{"compound": "Sc2C", "space_group": "P-3m1, no. 164", "system": "+1% biaxial strain in the (0001) plane", "method": "PET-OMat-S (machine-learned potential)", "lowest optical phonon at the zone centre (negative if imaginary) [cm⁻¹]": 198.4}
{"compound": "GaAl3As2Sb2", "space_group": "P-4m2, no. 115", "method": "PET-MAD-S 1.6 (machine-learned potential)", "elastic constant C44 [GPa]": 45.20, "Poisson's ratio (Hill average)": 0.256, "Vickers hardness (empirical estimate) [GPa]": 5.164, "longitudinal speed of sound in a polycrystal [km/s]": 4.894, "transverse speed of sound in a polycrystal [km/s]": 2.802, "elastic Debye temperature [K]": 313.2}
{"compound": "CdHg5Te6", "space_group": "P3m1, no. 156", "system": "-0.8% uniaxial strain along [0001]", "method": "r²SCAN", "volume [Å³ per atom]": 35}
{"compound": "Cs2Rb2OAt2", "space_group": "I4/mmm, no. 139", "method": "PET-MAD-S 1.6+D3(BJ) (machine-learned potential)", "shear modulus (Hill average) [GPa]": 5.94, "Young's modulus (Hill average) [GPa]": 14.90, "elastic constant C11 [GPa]": 16.63, "elastic constant C12 [GPa]": 6.85, "elastic constant C13 [GPa]": 5.40, "elastic constant C33 [GPa]": 22.89}
{"compound": "Ba4N2HCl", "space_group": "R-3m, no. 166", "method": "HSE", "remark": "without LO-TO splitting", "top optical phonon [cm⁻¹]": 734}
{"compound": "AlBN2", "space_group": "P-4m2, no. 115", "system": "at 5 GPa", "method": "LDA", "volume [Å³ per atom]": 8}
{"compound": "TiNbSi2", "space_group": "Immm, no. 71", "method": "MACE-MPA-0 (machine-learned potential)", "volume [Å³ per atom]": 15}
{"compound": "SrMgAg2In2", "space_group": "P-3m1, no. 164", "method": "HISS", "remark": "without LO-TO splitting", "top optical phonon [cm⁻¹]": 182}
{"compound": "beta-Si3N4", "system": "+2.25% shear strain between [0001] and [11-20]", "method": "HSE", "lowest optical phonon at the zone centre (negative if imaginary) [cm⁻¹]": 182.9}
{"compound": "CdTiSeO6", "space_group": "P312, no. 149", "system": "on the lattice of CdTiTeO6", "method": "HSE", "calculated band gap [eV]": 2.9}
{"compound": "AuInTe2", "space_group": "P1, no. 1", "system": "+0.8% biaxial strain in the (001) plane", "method": "GGA-PBEsol", "remark": "without LO-TO splitting", "top optical phonon [cm⁻¹]": 181}
{"compound": "Na2GeBr4", "space_group": "Cmmm", "method": "r²SCAN", "mean electron mass [electron masses]": 0.58}
{"compound": "Y2S3", "space_group": "Fddd", "method": "r²SCAN", "volume [Å³ per atom]": 26, "expt.": "Y2S3 (P21/m): volume 23.57 Å³/atom (293 K, diffraction)"}
{"compound": "SnSeTe", "space_group": "P63mc, no. 186", "method": "rVV10", "remark": "doubtful: it relaxed to a cell whose proportions differ from the given one's by over 8%", "density of states within about 0.2 eV of the Fermi level [states/eV per atom]": 0.483}
{"compound": "MgHg2Zn3Se6", "space_group": "P3m1, no. 156", "method": "r2SCAN+D3(BJ)-ATM", "energy of formation [eV per atom]": -0.7}
{"compound": "B3PAsSb", "space_group": "P3m1, no. 156", "system": "-1.5% biaxial strain in the (0001) plane", "method": "r²SCAN", "lowest optical phonon at the zone centre (negative if imaginary) [cm⁻¹]": 107.8, "mean lattice thermal conductivity at 300 K [W/(m K)]": 221.0, "lattice thermal conductivity across the c axis at 300 K [W/(m K)]": 274.2, "lattice thermal conductivity along the c axis at 300 K [W/(m K)]": 114.8, "mean lattice thermal conductivity at 300 K with a single isotope of each element [W/(m K)]": 262.5}
{"compound": "Si2STeSe2", "space_group": "Cm, no. 8", "method": "LDA", "lowest optical phonon at the zone centre (negative if imaginary) [cm⁻¹]": 49.43}
{"compound": "CsRhF6", "space_group": "R-3, no. 148", "method": "HSE", "largest spin moment on one atom [μB]": 1.200}
{"compound": "RhCu5", "space_group": "P2/m, no. 10", "method": "HSE", "density of states within about 0.4 eV of the Fermi level [states/eV per atom]": 0.295}
{"compound": "ErMo5", "space_group": "P4/mmm", "method": "PET-OMat-S (machine-learned potential)", "energy of formation [eV per atom]": 0.1}
{"compound": "ZnHg3Te4", "space_group": "Amm2", "method": "BEEF-vdW", "volume [Å³ per atom]": 38}
{"compound": "SrCaAu2Ga2", "space_group": "P-3m1, no. 164", "method": "HSE", "lowest optical phonon at the zone centre (negative if imaginary) [cm⁻¹]": 50.76}
{"compound": "AgAu5In", "space_group": "Cm, no. 8", "method": "GGA-PBEsol", "volume [Å³ per atom]": 17}
{"compound": "Cu6Ga2N", "space_group": "Fm-3m, no. 225", "method": "PET-OMAD-S (machine-learned potential)", "shear modulus (Hill average) [GPa]": 30.80, "Young's modulus (Hill average) [GPa]": 85.86, "elastic constant C11 [GPa]": 187.9, "elastic constant C12 [GPa]": 108.0, "elastic constant C44 [GPa]": 25.87, "Poisson's ratio (Hill average)": 0.394}